Calculated properties

Task: estimate the optB88-vdW result for ScHf3Te8 (space group C2/m) (remark: doubtful: it includes the strain energy of another functional's geometry).
Answer: formation energy from the elements -0.91 eV atom⁻¹

Q: What does DFT-PBEsol give for intermetallic Ti4Co(100) (space group I4/m, tetragonal) (10.5 Å thick)?
A: The γ_surf is 2.26 J m-2.

Q: What does DFT-PBEsol give for intermetallic Co6AlAgCu6 (space group Pm, monoclinic)?
A: The V/N is 11.6 Å^3/atom.

Task: estimate the DFT (LDA) result for a (111) film of CmPd3 (about 7 Å thick, with Hf for the outermost Cm).
Answer: total magnetic moment per atom 0.58 μ_B/atom

Task: estimate the DFT-r2SCAN result for Ag2GeS2Se(110) (space group Cmc2_1, orthorhombic) (18.0 Å thick).
Answer: conduction band minimum below the vacuum level 4.68 eV

Q: What does DFT-PBEsol give for Ga6Al2PNAs6 (space group Amm2)?
A: The electronic density of states near the Fermi level (within about 0.4 eV) is 0.049 states/eV per atom and the mixing energy relative to Ga3AlPAs3 and Ga3AlNAs3 in the Pmm2 structure is -3.318 meV/atom.

Q: What does r2SCAN+SOC give for the N_i^{×} defect in intermetallic CaScGa (space group P4/nmm, tetragonal) (calculated in a cell of 24 atoms)?
A: The electronic density of states near the Fermi level (within about 0.4 eV) is 0.635 states/eV per atom.

Q: What does DFT-PBEsol give for BaPdNiO4 (barium palladium nickel oxide) (space group Imma, orthorhombic) (remark: doubtful: the moment doesn't fit the electron count, so bands are partly filled on this k-mesh)?
A: The maximum local spin moment is 1.423 μB.

Task: estimate the DFT-HSE06 result for TiCrC (titanium chromium carbide) (space group P-62m, hexagonal) (remark: doubtful).
Answer: maximum local spin moment 1.966 μB

Q: What does PBEsol+SOC give for intermetallic Ti2Co(100) (space group I4/mmm, tetragonal) (11.8 Å thick)?
A: The total magnetic moment per atom is 0.16 μ_B/atom.

Q: What does mTASK give for the W_Re defect in LiBa2ReN4 (lithium barium rhenium nitride) (space group P2_1/m, monoclinic) (12.5% W-doped)?
A: The calculated largest gap near EF is 2.077 eV and the calculated electronic gap between occupied and empty levels is 1.048 eV.

Task: estimate the r2SCAN+D3(BJ)-ATM result for Cl substituting for Se (site 3 of 3) in Cd4Se3Te (space group Pm) (1 in 12) (remark: doubtful: it includes the strain energy of another functional's geometry).
Answer: substitution energy 0.50 eV

As measured, undoped YTaO4 (C2/c) has an optical gap of 5.0 eV (single crystal, absorption edge from Tauc plots of polarized transmittance).
Q: What does mBJ give for the Sr_Ta defect in M-YTaO4 (1 of 4 replaced)?
A: The calculated largest gap near EF is 2.563 eV and the calculated electronic gap between occupied and empty levels is 0.000 eV.

Q: What does DFT-r2SCAN give for the V_O^{×} defect (6-fold site) in CaZnO2 (calcium zinc oxide) (space group Pnma, orthorhombic) (calculated in a cell of 32 atoms) (remark: doubtful: the result may have an error that comes from the set-up or the analysis)?
A: The avg. 1NN radial relaxation around the defect (+ outward, − inward) is -0.043 Å.

Q: What does DFT (LDA) give for VTa2Si2 (space group P4/mbm)?
A: The calculated energy band gap is 0.00 eV.

Task: estimate the MACE-MPA-0 (machine-learned potential) result for the V_Zr^{×} defect in intermetallic ZrCoPt2 (space group P4/mmm, tetragonal) (pure-element reservoirs, 32-atom supercell).
Answer: defect formation enthalpy ΔHf 4.14 eV

Q: What does DFT-HSE06 give for Ga2AlN3 (space group Pm)?
A: The cell parameter a is 5.452 Å, the lattice parameter b is 3.150 Å and the unit-cell edge length c is 7.713 Å.

Task: estimate the r2SCAN+D3(BJ)-ATM result for a neutral Cu interstitial in RbK5As2 (space group P3m1) (24-atom cell, from the pure elements).
Answer: defect formation enthalpy ΔHf 1.72 eV

Task: estimate the DFT-r2SCAN result for the (010) surface of Ta2W2C3Si (space group C2/m) (7.7 Å film).
Answer: work function Φ 4.38 eV

Task: estimate the r2SCAN50 result for Cs substituting for K in KBrF4 (space group I4/mcm) (1 in 4).
Answer: calculated largest gap near EF 8.621 eV and calculated electronic gap between occupied and empty levels 8.621 eV

Task: estimate the DFT-PBEsol result for Zr3FeAl3Si2 (zirconium iron aluminum silicide) (space group P-62m, hexagonal).
Answer: calculated energy band gap 0.00 eV

Task: estimate the PET-OMat-S+D3(BJ) (machine-learned potential) result for In4P2AsSb (space group P3m1).
Answer: min. optical phonon freq. at Γ (imag. as negative) 17.11 cm⁻¹

Task: estimate the DFT-r2SCAN result for the (010) surface plane of BaCu2Te2 (barium copper telluride) (space group Pnma, orthorhombic) (4.4 Å thick).
Answer: γ_surf 0.40 J m-2

Task: estimate the SCAN+rVV10 result for intermetallic BaPd2Au(11-20) (space group R-3m, rhombohedral) (6.9 Å thick) (remark: doubtful: it includes the strain energy of another functional's geometry).
Answer: γ_surf 1.14 J m-2